Computed values

r²SCAN run on Cu finished: elastic modulus C44 = 91.14 GPa, Hill-averaged Poisson ratio = 0.341, vL (polycrystal) = 5.075 km s⁻¹, aggregate shear-wave velocity VS = 2.490 km s⁻¹, Debye temperature from elastic constants = 369.0 K [experiment: C44 = 75 GPa (from elastic measurements), Poisson's ratio = 0.346, longitudinal speed of sound = 5.01 km/s (298 K), transverse speed of sound = 2270 m/s, or 2.27 km/s (298 K, rolled), Debye temperature = 315 K (3-layer polytype, calorimetric, fitted where Cm = half of 3R)]
r2SCAN+D4 run on chalcopyrite CuGaSe₂, (001) biaxial strain, ε = +1.5% finished: lowest zone-center optical phonon frequency (negative if imaginary) = 64.04 cm⁻¹
SevenNet-l3i5 (machine-learned potential) run on CrB-type CaSi (Cmcm), uniaxial [010] strain of -1% finished: strain energy = 0.628 meV/atom, uniaxial stress (tension positive) = -0.851 GPa
PW91 run on EuSnNSb (P3m1) (remark: doubtful) finished: average DOS within approximately ±0.2 eV of the Fermi level = 0.417 states/eV per atom, spin polarization near the Fermi level = 16.72 %
GGA-PBE run on Mn₃GeO₄ (Cm) finished: average DOS within approximately ±0.2 eV of the Fermi level = 0.366 states/eV per atom, spin polarization near the Fermi level = -3.33 %, largest local spin magnetic moment μ_spin = 4.594 μ_B
r²SCAN run on Al₃AsP₂ (P3m1) finished: orientationally averaged effective hole mass (harmonic average) = 0.335 mₑ
GGA-PBEsol run on K2Si4O9 (P-1), -2.4% uniaxial strain along [100], other dimensions held finished: avg. NN distance rNN = 1.745 angstrom, smallest first-neighbour distance of potassium = 2.630 angstrom, maximum first-shell K–neighbour separation r_max = 3.059 angstrom
optB88-vdW run on Bi₂Te₃, sheet finished: electron affinity (EA) = 4.6 eV